Calculated properties

r²SCAN+D3(BJ) run on Si2H8NO2P (P2_1/c, #14) (remark: doubtful: it relaxed to a cell whose proportions differ from the given one's by over 8%) finished: harmonic average of the effective mass of holes over crystal directions = 4.981 m_e
MACE-MPA-0 (machine-learned potential) run on ordered In0.5Ga0.5BSb2 (P1, #1) finished: V/N = 24.7 Å3/atom
PET-OMat-S (machine-learned potential) run on Mn3Ir intermetallic (I4/mmm, #139) finished: K0 = 142 GPa
r²SCAN run on hexagonal tripotassium bismuthide (P6_3/mmc, #194), 2 GPa finished: V/N = 39.8 Å3/atom; vs experiment: K3Bi (P63/mmc) at ambient pressure: volume = 45.17 Å³/atom (diffraction)
r²SCAN+D3(BJ) run on C10H18Br2N4S2Sn (P-1), at 0.5 GPa finished: longest C–X distance (X = first-shell neighbor) = 1.349 Å, relative volume change = -3.853 %
r²SCAN run on indium monoarsenide (InAs) (P6_3/mmc, #194) finished: cell length a = 3.991 Å, lattice parameter c = 6.760 Å, mass density = 6.757 g/cm^3, average nearest-neighbour interatomic distance = 2.858 Å; vs experiment: InAs (cubic, F-43m): density = 5.67 g/cm³ (298 K)
SevenNet-0 (machine-learned potential) run on ordered Zn0.75Cd0.25IrRhAl (P-43m, #215) finished: K0 = 204 GPa
HSE run on AuAgRh2Ba4N2 (P4/mmm, #123), P4/mmm ordering, 100% unlike pairs finished: theoretical bandgap energy = 0.00 eV